When MnO [I-4m2] (-0.75% biaxial strain in the (001) plane) is calculated with PBE+U, the largest local magnetic moment (spin contribution) is 4.418 μB. In experiments on unstrained MnO (Fm-3m), the ordered moment is 4.892 μB (for Mn, bulk). When strontium manganite [P63/mmc] (ferromagnetic) is calculated with PBE+U, the largest local magnetic moment (spin contribution) is 2.848 μB. Experiment gives SrMnO3 (Pm-3m) an ordered moment of 2.6 μB (for Mn, 77 K, neutron diffraction). When K3Fe2F7 [I4/mmm] is calculated with PBE+U, the largest local magnetic moment (spin contribution) is 3.770 μB. We ran PBE+U on KMnVF6 [Imma] and found that its largest local magnetic moment (spin contribution) is 4.670 μB. We ran GGA-PBE on LiMn2S4 [Fd-3m] (-2.25% uniaxial strain along [110]) and found that its largest local magnetic moment (spin contribution) is 2.460 μB, its strain energy per atom is 1.972 meV/atom and its uniaxial stress (tension positive) is -1.712 GPa. When ordered Zr0.5Ti0.5Fe2 [P-3m1] is calculated with GGA-PBE, the largest local magnetic moment (spin contribution) is 1.830 μB. When nickel orthotellurate [R3] ((0001) in-plane biaxial strain of +1%) is calculated with GGA-PBEsol, the largest local magnetic moment (spin contribution) is 1.467 μB, the strain energy per atom is 1.749 meV/atom and the average in-plane stress (tensile positive) is 2.936 GPa. In experiments on Ni3TeO6 (R3), the ordered moment is 1.93 μB (for Ni, taken as equal on the three Ni sites, at 1.5 K, by neutron diffraction, on a powder). When MnHfO3 [R-3] is calculated with GGA-PBEsol, the largest local magnetic moment (spin contribution) is 4.324 μB.